Compound	Space group	System	Functional	Remark	Highest-frequency Γ mode without LO–TO splitting [cm^-1]	experimental value
GeH6Rb2Si	Pm	-	r²SCAN	without LO-TO splitting	1953	-
AsPdSb	Pmn21	ε_biax = +1.6% in the (001) plane, all other strains zero	SevenNet-0 (machine-learned potential)	doubtful: it relaxed to a cell whose proportions differ from the given one's by over 8%; without LO-TO splitting	173	-
gamma-CuI	-	-	LDA	without LO-TO splitting	156	highest zone-centre phonon = 126 cm⁻¹ (300 K, inelastic neutron scattering)
InGa3AsSb3	Cm	at 6 GPa	PBEsol	without LO-TO splitting	202	-
CdMg2O8Pt2Zn	Imm2	uniaxial [010] strain of +0.5%	r²SCAN	without LO-TO splitting	683	-
Ga4N3Sb	Pm	-	r²SCAN	without LO-TO splitting	727	-
AlCu2InS2Se2	P1	-	HISS	without LO-TO splitting	435	-
OSeTiZr	P-6m2	-	MACE-MPA-0 (machine-learned potential)	without LO-TO splitting	361	-
AsIS	P21/m	-	rVV10	without LO-TO splitting	302	-
HfS6TiZr	Cm	uniaxial [010] strain of -1.2%	PET-OMAD-S+D3(BJ) (machine-learned potential)	without LO-TO splitting	356	-
Rh2IrSb	I4/mmm	-	LDA	without LO-TO splitting	214	-
SiGe	C2/m	-	PBEsol	without LO-TO splitting	481	Si0.5Ge0.5 (diamond-type random alloy, Fd-3m): highest zone-centre phonon = 490 cm⁻¹ (film, 300 K, Raman scattering)
CrGa	Cmcm	-	PET-OMat-S (machine-learned potential)	doubtful: it relaxed to a cell whose proportions differ from the given one's by over 8%; without LO-TO splitting	276	-
CoGaS	Pmn21	-	r²SCAN	without LO-TO splitting	421	-
CaO2Zn	Cmcm	-	rigid-ion Morse (force field)	without LO-TO splitting	763	-
CsIrS2	P-3m1	-	PBEsol	without LO-TO splitting	340	-
Si2CGe	R3m	-	PET-OMAD-S (machine-learned potential)	without LO-TO splitting	755	-
BeSeTe2Zn2	P63mc	-	r2SCAN+D3(BJ)-ATM	without LO-TO splitting	522	-
BaSSe3Sr5Te2	Cm	uniaxial [100] strain of -2.4%	PBEsol	without LO-TO splitting	188	-
ordered Hf0.5Ti0.5Mo	P4/mmm	-	HSE06	without LO-TO splitting	271	-
Se8SnTa2W	P3m1	-	r2SCAN+rVV10	without LO-TO splitting	285	-
α-O2Pt	P63mc	(0001) plane strained biaxially by +2%	rev-vdW-DF2	without LO-TO splitting	554	unstrained O2Pt (α, P-3m1): highest zone-centre phonon = 560 cm⁻¹ (Eg, highest of Raman-active modes only, Raman scattering)
CMgNiRh2	P4/mmm	(110) plane strained biaxially by -0.8%	PBEsol	without LO-TO splitting	596	-
cubic HgTe	F-43m	(001) plane strained biaxially by -1.2%	SOGGA	without LO-TO splitting	116	HgTe (zinc blende, F-43m): highest zone-centre phonon = 116 cm⁻¹ (film, 1.5 K, resonant Raman scattering)